Computed values

the learned potential PET-OMATPES, at its own relaxed structure and not DFT's run on orthorhombic CsCuNi2S4 in #65 finished: V0 (MLIP-relaxed structure) = 23.99 A^3/atom, E_f (MLIP energies, MLIP-relaxed geometries) = -0.654 eV/atom, MLIP energy above competing phases (MLIP-relaxed structures) = 5 meV/atom
r²SCAN run on GdAlGeH in P3m1 finished: largest local moment = 6.94 Bohr magnetons, μ0M = 0.00 T, absolute spin polarisation at the Fermi level = 0.0 %, FM stabilisation energy against the most favourable competing order = -35 meV per magnetic atom
r2SCAN+rVV10 run on tetragonal Rb2(OH)2·H2O in #101 finished: calculated minimum direct band gap = 3.82 eV
HSE06 run on orthorhombic Ge2N2S in #36 finished: calculated band gap = 3.75 eV
HSE06 run on Fr2Sr2BiAs in Pmma finished: calculated band gap = 1.12 eV
r2SCAN+rVV10 run on triclinic NH4SF3 in #1 finished: calculated minimum direct band gap = 3.16 eV
r²SCAN run on monoclinic Al(HF2)F2 in #14 finished: volumetric mass density = 2.73 g/cm3, atomisation energy per atom = 4.68 eV/atom
r2SCAN+rVV10 run on tetragonal TaNbS in #129 finished: cell volume per atom = 16.9 A^3/atom
r2SCAN+U run on rhombohedral BaMn(CO3)2 (barium manganese carbonate) in #148 finished: E_f = -2.18 eV/atom
r²SCAN run on defect chalcopyrite manganese gallium sulfide finished: E_f = -0.92 eV/atom
r2SCAN+rVV10 run on rhombohedral Lu2Po2Se in #166 finished: E_f = -1.41 eV/atom
PBE run on C54 TiSi2 in Fddd finished: cell volume per atom = 14.2 A^3/atom [expt.: volume = 14.14 Å³/atom (diffraction)]
r²SCAN run on monoclinic LiEuAlO3 in #9 finished: largest local moment = 6.63 Bohr magnetons, μ0M = 1.06 T, FM stabilisation energy against the most favourable competing order = 3 meV per magnetic atom
r²SCAN run on cubic LiNi2Si in #225 finished: shear modulus of elasticity = 69 GPa, Young's modulus = 182 GPa
PBE run on Bi3O4Cl in C2/c finished: volumetric mass density = 7.57 g/cm3, atomisation energy per atom = 3.92 eV/atom
PBEsol+DMFT at 600 K with a fixed double counting, paramagnetic run on orthorhombic YMnNi in #74, double counting: fixed, kelvin: 600 finished: PM-state E_gap (DMFT) = 0.0 eV, largest persistent on-site moment along one axis in the paramagnetic DMFT solution = 3.1 Bohr magnetons, largest equal-time local moment along one axis in DMFT = 3.39 Bohr magnetons